Calculated properties

When the (110) surface of Ru2Pt2NiAl5 [P4mm] (6.5 Å film) is calculated with DFT-PBE, the nearest-neighbor distance averaged over all atoms is 2.536 Å, the separation of the film's two opposite outermost atomic planes is 4.694 Å and the shortest interatomic distance is 2.400 Å.
When a sheet of SnSSe [C2/m] (2 layers) is calculated with PBE+D3(BJ), the nearest-neighbor distance averaged over all atoms is 2.635 Å, the geometric thickness (center to center of the outermost atoms) is 9.241 Å and the mean spacing of neighbouring layers is 5.971 Å.
We ran DFT-PBE on ordered Ga0.8Al0.2P [I-4] and found that its polycrystalline transverse sound velocity is 3.705 km/s and its Debye temperature from elastic wave velocities is 444.1 K.
We ran DFT-PBEsol on a neutral scandium vacancy (site 1 of 2) in ordered Sc0.6Al0.4N [R-3m] (supercell size: 40 atoms) (remark: doubtful: the moment doesn't fit the electron count, so bands are partly filled on this k-mesh) and found that its calculated largest energy gap near the Fermi level is 0.695 eV and its calculated HOMO-LUMO energy gap ΔEHL is 0.000 eV.
We ran DFT (r2SCAN) on a (001) slab of Co1 Rh1 (approximately 8 Å in thickness, {10-11}-oriented in the parent hexagonal frame, nickel in place of the outermost cobalt) and found that its magnetic moment is 1.1 μ_B/atom.
We ran DFT-PBEsol on the (001) surface of rock-salt LiCl [Fm-3m] (10.2 Å film) and found that its ionization potential (IP) is 7.1 eV.
When a neutral Te vacancy (site 1 of 5) in Mo4S3Te5 [Pm] (24-atom cell, from the pure elements) is calculated with rev-vdW-DF2, the formation energy E_f is 2.6 eV.
We ran hybrid DFT (HSE06) on As1 B4 Sb3 [P-43m] (remark: doubtful: it includes the strain energy of another functional's geometry) and found that its mixing energy relative to BSb and BAs in the F-43m structure is 50.15 meV atom⁻¹.
When YB12 (Fm-3m) is measured, the band gap is 0 eV (a metal, no gap). We ran DFT-PBE on yttrium dodecaboride [Fm-3m] and found that its calculated electronic band gap is 0.0 eV.
In the lab, bulk CuGaSe2 (chalcopyrite, I-42d) shows a band gap of 1.68 eV. When a chalcopyrite copper gallium diselenide(110) slab [I-42d] (4.0 Å thick) is calculated with hybrid DFT (HSE06), the calculated electronic band gap is 2.8 eV.
As measured, Ge1 Te4 Zr1 (Cmc21) has a volume of 29.04 Å³/atom (150 K, diffraction). We ran DFT-PBE on Ge1 Te4 Zr1 [Cmc21] and found that its volume is 32 Å^3/atom.
When mercury at the silver position (9-fold site) in Ag4 In6 Rb1 [P-6m2] (Hg doping level: 25%) is calculated with WC, the density of electronic states g(E) within roughly 0.4 eV on either side of the Fermi level is 0.355 states/eV per atom.